cubic Rb3Bi (Fm-3m), +1.5% uniaxial strain along [111]
functional: DFT (LDA)
mean atomic volume: 41 Å³ per atom

Hf2SiGe (Pmmm)
functional: DFT (PBE)
mean atomic volume: 18 Å³ per atom

AlInS3 (P63/mmc), uniaxial [11-20] strain of +0.5%
functional: DFT (PBEsol)
mean atomic volume: 20 Å³ per atom

InGaPAs (P3m1), -2% uniaxial strain along [0001]
functional: DFT (PBE)
mean atomic volume: 25 Å³ per atom

Zn3Cd5SSe7 (R3m), -1.2% (0001) biaxial strain
functional: DFT (PBEsol)
mean atomic volume: 25 Å³ per atom

CoPt2Fe (P4/mmm)
functional: DFT (PBEsol)
mean atomic volume: 13 Å³ per atom

Sr2ZrTiO6 (P4/mmm), at 3 GPa
functional: DFT (PBEsol)
mean atomic volume: 13 Å³ per atom

Mo2Se3Te (P3m1), +1.6% (0001) biaxial strain
functional: PET-MAD-S 1.6+D3(BJ) (machine-learned potential)
mean atomic volume: 22 Å³ per atom

CdZnP2S6 (C2), -1% biaxial strain in the (001) plane
functional: PET-OMat-S+D3(BJ) (machine-learned potential)
mean atomic volume: 20 Å³ per atom

CuAu-I ordered InGaAs2 (P-4m2)
functional: DFT (LDA)
mean atomic volume: 25 Å³ per atom

SnTiSr2O6 (I4/m), uniaxial [100] strain of +1.6%
functional: MACE-MPA-0 (machine-learned potential)
mean atomic volume: 13 Å³ per atom

WO3 (P4/nmm), +0.8% (001) biaxial strain
functional: PET-MAD-S 1.6 (machine-learned potential)
mean atomic volume: 14 Å³ per atom
experiment: unstrained WO3 (P4/nmm): volume 13.83 Å³/atom (diffraction)

TiSeS (P3m1)
functional: PBE+D3(BJ)
mean atomic volume: 20 Å³ per atom

cotunnite (PbCl2), +1.5% (001) biaxial strain
functional: DFT (r2SCAN)
mean atomic volume: 27 Å³ per atom
experiment: unstrained PbCl2 (Pnma): volume 25.91 Å³/atom (diffraction)

WV (Cmmm), -1% (001) biaxial strain
functional: revPBE
mean atomic volume: 15 Å³ per atom

K2NiF4-type TiSr2O4, under 2 GPa
functional: DFT (PBEsol)
mean atomic volume: 13 Å³ per atom
experiment: TiSr2O4 (I4/mmm) at ambient pressure: volume 13.58 Å³/atom (diffraction)